Calculated properties

| formula | symmetry | system | method | result | experimental value |
|---|---|---|---|---|---|
| filled skutterudite CeFe4P12 | No. 204 | - | r²SCANh | m_spin(Ce) 0.66 μ_B | - |
| orthorhombic Ag2PdO2 | No. 71 | at the r²SCAN equilibrium geometry | PBEsol with ACBN0's U's | computed bandgap energy 0.4 eV | - |
| Y-cesium tin triiodide | - | - | PBE0 | cell volume per atom 46 Å^3/atom | volume = 43.59 Å³/atom (300 K, diffraction) |
| orthorhombic europium trifluoride | - | - | r²SCAN0 | net magnetic moment μ 1.5 μB/atom | - |